Calculated properties

In experiments on KI (Fm-3m) at ambient pressure, the optical gap is 5.8 eV (lowest absorption peak). Calculations on rock salt potassium iodide (at a pressure of 4 GPa) with GGA-PBE yield a calculated minimum direct energy gap of 4.430 eV. Experimentally, unstrained SiO2 (P42/mnm) has an optical gap of 8.75 eV (single crystal, 290 K, optical absorption threshold). Calculations on SiO2 (Fd-3m) (-0.5% biaxial strain in the (111) plane) with mBJ yield a calculated minimum direct energy gap of 9.022 eV. With GW (G₀W₀@LDA), we obtain for ordered In0.5Sc0.5N (P3m1, No. 156) ([1-100] axis strained uniaxially by -1%) a calculated minimum direct energy gap of 2.282 eV. Calculations on cubic spinel cadmium chromite (AFM stacking of FM (001) layers) with PBEsol+U yield a calculated minimum direct energy gap of 2.394 eV. With GGA-PBE, we obtain for Ba2YTaS6 (Fm-3m) (at 4 GPa) a calculated minimum direct energy gap of 0.435 eV. With PBEsol0, we obtain for CaSO4 (calcium sulphate) (F-43m, No. 216) a calculated minimum direct energy gap of 7.511 eV. With HSEsol, we obtain for Ge2Bi2SeTe4 (Cm) a calculated minimum direct energy gap of 0.383 eV. Calculations on In4AlBN6 (P3m1) with PBE0@PBE yield a calculated minimum direct energy gap of 1.734 eV. Calculations on ordered In0.25Ga0.25Al0.5P (Pm, No. 6) ([010] axis strained uniaxially by +1.5%) with HSE06@PBE yield a calculated minimum direct energy gap of 2.178 eV. Calculations on monoclinic LiO2Y (P21/c, No. 14) (-1.2% biaxial strain parallel to (001)) with GGA-PBE yield a calculated minimum direct energy gap of 4.257 eV. With HSE06@PBE, we obtain for Hf2O6Zr (I4/mmm, No. 139) (at a pressure of 12 GPa) a calculated minimum direct energy gap of 5.638 eV. Calculations on an ultrathin sheet of ordered W0.5Mo0.5Te2 with LDA+SOC yield a calculated minimum direct energy gap of 0.867 eV. In the lab, unstrained LiNbO3 (R3c) shows a smallest direct gap of 4.0 eV (single crystal, 298 K, direct transition). With r²SCAN+D3(BJ), we obtain for ferroelectric LiNbO3 (R3c) (-3% uniaxial strain along [1-100]) a calculated minimum direct energy gap of 3.982 eV. With HSEsol, we obtain for BiNaO6Zr2 (R3, No. 146) (at a pressure of 4 GPa) a calculated minimum direct energy gap of 4.136 eV. With HSE06@PBE, we obtain for BiBrGaIn (P63mc, No. 186) (remark: doubtful: the step to a band edge, which was taken from another method's bands, may not hold here) a calculated minimum direct energy gap of 0.210 eV. Calculations on AlO6Y3 (R3, No. 146) with GW (G₀W₀@PBE) yield a calculated minimum direct energy gap of 6.278 eV.